| formula | symmetry | case | functional | remark | result | experiment |
|---|---|---|---|---|---|---|
| baddeleyite titania | - | - | optB86b-vdW+U | - | calculated minimum direct band gap 2.437 eV | TiO2 (anatase, I41/amd): smallest direct gap = 3.5 eV |
| Co-Mn-Ga compound Co<sub>2</sub>MnGa | Pm-3m | - | PET-OMat-S (machine-learned potential) | - | B<sub>0</sub> 177 GPa | - |
| SnPb14Si | R3m | - | PET-MAD-S 1.6 (machine-learned potential) | - | second-order elastic constant C<sub>44</sub> 10.42 GPa; Poisson's ratio from the Hill-averaged bulk and shear moduli 0.339; aggregate compressional wave velocity V<sub>P</sub> 2.463 km/s; transverse wave speed c<sub>T</sub> in a polycrystalline solid 1.216 km/s; Debye temperature (elastic) 119.3 K | - |
| Ba<sub>3</sub>Sc<sub>4</sub>O<sub>9</sub> (barium scandium oxide) | R-3 | (0001) in-plane biaxial strain of -1% | DFT (PBEsol) | doubtful: the cell's symmetry or starting geometry may have kept it from a lower structure | average nearest-neighbour interatomic distance 2.174 Å; minimum first-shell distance around Sc 2.045 Å; first-shell Sc bond distance (max.) 2.218 Å | - |
| Fe-Al compound FeAl<sub>5</sub> | P-62m | non-spin-polarized | DFT (r2SCAN) | - | volume 14 Å3/atom | - |
| Sc-Au-Pb compound ScAuPb<sub>5</sub> | P4/mmm | - | PET-OMAD-S (machine-learned potential) | - | volume 27 Å3/atom | - |
| NbMoN<sub>2</sub> (niobium molybdenum nitride) | P-6m2 | - | optB88-vdW | - | volume 11 Å3/atom | - |
| Cd<sub>2</sub>SnS<sub>3</sub> (cadmium tin sulfide) | P-3m1 | - | MACE-MPA-0 (machine-learned potential) | - | frequency of the lowest Γ-point optical mode (negative values denote imaginary frequencies) 53.32 cm-1 | - |
| Sr2Zn3Al5 | P-4m2 | -3% biaxial strain in the (110) plane | r2SCAN-L | doubtful | DOS near E<sub>F</sub> (about ±0.2 eV) 0.338 states/eV per atom | - |
| Pd-In compound Pd<sub>3</sub>In | Pm-3m | ε = +1.6% along [111], all other strain components zero | PBEsol+DMFT | - | largest lasting magnetic moment of any d shell in the paramagnetic regime 0.032 Bohr magnetons; maximum instantaneous local moment of a d shell 0.672 Bohr magnetons; quasiparticle mass enhancement 1.055 | - |
| KCuH3 | P63/mmc | - | hybrid DFT (HSE06) | doubtful: the run may have ended in a false, metastable or unconverged electronic or spin state | B<sub>0</sub> 28 GPa | - |
| YCu | Cmcm | - | BEEF-vdW | - | heat of formation -0.3 eV per atom | YCu (Pm-3m): formation enthalpy = -39 kJ/mol |